DFT results

- Mn1 Te1 (space group Cmc2_1): r²SCAN ω_max(Γ) of the simulation cell 189.8 cm-1, maximum site-projected spin moment 4.477 μB [experiment: Mn1 Te1 (NiAs type, P63/mmc): ordered moment = 5 μB (for Mn)]
- Be4MgSe4Te (space group Imm2): LDA (remark: doubtful: it includes the strain energy of another functional's geometry) formation enthalpy -0.74 eV per atom
- CaAgIn (space group I4/mmm), on the lattice of CaMgIn: LDA mean density of states in a window of roughly ±0.2 eV centred on EF 0.595 states/eV per atom
- Si1 V5 (space group Cmmm), at a pressure of 1.5 GPa: PBEsol mean density of states in a window of roughly ±0.2 eV centred on EF 0.956 states/eV per atom
- Ru1 Ti3 (space group Cmcm): sX-LDA (remark: doubtful: it includes the strain energy of another functional's geometry) total energy with respect to the Immm structure 55.87 meV/atom
- O10 Pb4 Zr3 (space group I4/mmm), lattice fixed to that of Ba4Zr3O10: r²SCAN (remark: without LO-TO splitting) highest phonon wavenumber at q = 0 (without LO–TO splitting) 652 cm-1
- In2 O7 Si2 (space group Fd-3m): r2SCAN+rVV10 formation enthalpy -2.48 eV per atom
- CsKBr2 (space group R-3m): PET-MAD-S 1.6 (machine-learned potential) mean atomic volume 42.0 Å³/atom
- N3 Y2 Zr1 (space group P-3m1), at a pressure of 8 GPa: PBEsol (remark: without LO-TO splitting) highest phonon wavenumber at q = 0 (without LO–TO splitting) 534 cm-1
- Cl5 Ga1 H2 (space group P1): evGW0@r2SCAN computed energy gap 8.31 eV
- CuBi2VO6 (space group C2/m): r²SCAN (remark: doubtful: a missing or small moment may come from starting with too little spin, or none) theoretical density 8.398 g/cm3, nearest-neighbor distance averaged over all atoms 1.979 Å, a-axis lattice constant 9.778 Å, b 5.382 Å, lattice constant c 5.074 Å, β (conventional cell) 111.4 ° [experiment: CuBi2VO6 (namibite): density = 6.75 g/cm³]
- Ge2 Sn1 Te2 Ti1 (space group P4mm): HSE06 mean atomic volume 22.2 Å³/atom
- Mg4YSc3Ir2 (space group Amm2), -1.5% biaxial strain in the (010) plane: PET-OMAD-S (machine-learned potential) (remark: without LO-TO splitting) highest phonon wavenumber at q = 0 (without LO–TO splitting) 261 cm-1
- Ti2Pt2Ag2InAl (space group P-4m2): MACE-MPA-0 (machine-learned potential) B0 138 GPa
- Cr4 Nb2 W3 (space group P-3m1): r²SCAN (remark: without LO-TO splitting) highest phonon wavenumber at q = 0 (without LO–TO splitting) 301 cm-1
- Cd2Mg3ZnSe6 (space group P1): r²SCAN average electron effective mass 0.17 m0
- scheelite-type LuVO4 (space group I41/a), at 20 GPa: HSE12s computed energy gap 4.83 eV [experiment: LuVO4 (I41/amd) at ambient pressure: band gap = 3.79 eV (normal-incidence reflectance maximum)]
- In2S3 (space group R-3c): PET-OMAD-S (machine-learned potential) lowest optical-branch frequency at the BZ center (negative for an imaginary mode) 59.52 cm-1
- Ti3LiAl2 (space group Cmmm): r²SCAN formation enthalpy -0.16 eV per atom
- Al1 In1 S1 Se1 (space group Pm): PET-MAD-S 1.6+D3(BJ) (machine-learned potential) Voigt–Reuss–Hill shear modulus 17.27 GPa, E_VRH 44.19 GPa, ω_max(Γ) of the simulation cell 433.7 cm-1, Poisson's ratio νH in the Hill approximation 0.280
- Au8 Ba1 Ca1 Sr2 (space group C2/m): BEEF-vdW mean density of states in a window of roughly ±0.4 eV centred on EF 0.352 states/eV per atom
- S1 Se1 Tl1 Y1 (space group P-6m2): PBEsol elastic modulus C13 31.44 GPa, elastic modulus C33 86.34 GPa, elastic modulus C44 25.98 GPa, Poisson's ratio νH in the Hill approximation 0.272, speed of sound (longitudinal, polycrystalline) 3.590 km/s, transverse sound velocity vt of the polycrystalline aggregate 2.009 km/s
- Ti4Pt4In2BiSb (space group I-4): PBEsol (remark: doubtful) ⟨ε∞⟩ 22.09, orientationally averaged refractive index in the long-wavelength limit 4.699
- Br1 I3 Nb2 O2 (space group P1): PBEsol (remark: doubtful: it includes the strain energy of another functional's geometry) mixing enthalpy with respect to C2 NbOBr2 and C2 NbOI2 -2.625 meV/atom
- C1 Hf1 N1 V1 (space group P-6m2): PET-MAD-S 1.6 (machine-learned potential) B0 255 GPa
- Cd1 Hg1 S2 (space group I-42d), under biaxial strain of +1% in the (100) plane: HSE06 computed energy gap 1.16 eV
- TaNbZnNi (space group P4mm): PET-OMat-S (machine-learned potential) Voigt–Reuss–Hill shear modulus 37.80 GPa, E_VRH 105.1 GPa, elastic modulus C11 210.7 GPa, elastic modulus C12 147.7 GPa, elastic modulus C13 129.7 GPa, elastic modulus C33 209.3 GPa
- Al6 As1 P5 (space group P3m1): PBEsol B0 84 GPa
- FrLuTe2 (space group P63/mmc): r2SCAN+D3(BJ) mean atomic volume 38.4 Å³/atom
- B1 YN: optB88-vdW (remark: without LO-TO splitting) highest phonon wavenumber at q = 0 (without LO–TO splitting) 194 cm-1
- Cu2 Ga1 Ge1 La1 (space group I4mm): OFR2 mean atomic volume 17.8 Å³/atom
- MgCd2Te3 (space group Cmc21), -2.25% uniaxial strain along [001]: PBEsol computed energy gap 1.27 eV